First-principles data

PBE gives neutral Va$_\text{Li}$ (14-fold site) in LiH$_2$N (space group C2) (32-atom cell, from the pure elements) a defect formation enthalpy ΔH$_f$ of 3.2 eV. PET-MAD-S 1.6+D3(BJ) (machine-learned potential) predicts that NaLiCl$_2$ (space group P4/mmm) has a cell volume per atom of 19 Å³/atom. PBEsol predicts that In$_2$Al$_3$Sb$_5$ (space group Imm2) has a hole effective mass m$_h$* harmonically averaged over directions of 0.282 mₑ. SevenNet-0 (machine-learned potential) gives Ga$_\text{Si}$ (10-fold site) in Ta$_5$Si$_3$ (pentatantalum trisilicide) (space group Fmmm) (1 in 12) a ΔE$_{sub}$ of 0.8 eV. PBEsol predicts that Pb$_3$S$_2$Se (space group P$\bar{3}$m1) has a lowest ω$_{opt}$(Γ) (< 0 if imaginary) of 45.48 cm⁻¹. PBEsol gives wolframite-type scandium tantalate (001) (space group P2/c) (7.7 Å film) (remark: doubtful: it includes the strain energy of another functional's geometry) a specific surface energy of 1.6 J/m². PBEsol gives AgAlTe2 (space group Pm) a lattice parameter a of 7.409 Å, a unit cell dimension b of 7.802 Å, a lattice parameter c of 7.466 Å and a conventional unit cell angle β of 93.18 °. PET-OMat-S (machine-learned potential) gives MoGeSi (110) (space group I4mm) (7.0 Å film) a specific surface energy of 1.7 J/m². PBEsol gives a (111) film of Sc$_3$In (about 8 Å thick, with Al for the outermost In) an average nearest-neighbour interatomic distance of 3.071 Å, a thickness t measured between outermost atomic centres of 5.195 Å and a substituent–host NN distance in the slab of 2.994 Å. PBEsol predicts that the (11-20) surface of TlAuP2 (space group R3m) (4.0 Å film) has a specific surface energy of 0.4 J/m². PET-MAD-S 1.6 (machine-learned potential) gives neutral B$_\text{i}$ in tetragonal tungsten disilicide (27-atom cell, from the pure elements) a defect formation enthalpy ΔH$_f$ of 2.7 eV. PBEsol predicts that NiCu$_5$ (110) (space group P4/mmm) (7.1 Å film) (remark: doubtful) has a density of states within about 0.2 eV of the Fermi energy of 0.512 states/eV per atom. PBEsol predicts that SrPbHfTiO$_6$ (space group Pmmm) (remark: doubtful: the cell and its end members may not have kept one structure) has an energy of mixing ΔE$_{mix}$ (reference states: Sr$_2$HfTiO$_6$ and Pb$_2$HfTiO$_6$, both in space group P4/mmm) of -0.750 meV per atom. PBEsol gives β-GaAlO$_3$ a calculated direct gap E$_g$,dir of 3.000 eV. Experiment gives GaAlO3 (alloy, R-3c) a band gap of 6.45 eV (film, XPS energy-loss onset). PBEsol gives Ge$_3$C (space group R3m) a ΔE$_f$ of 0.5 eV/atom. optB88-vdW predicts that a sheet of WMoSeTe3 (space group P21/m) (1 layer) (remark: doubtful) has an EA of 3.7 eV.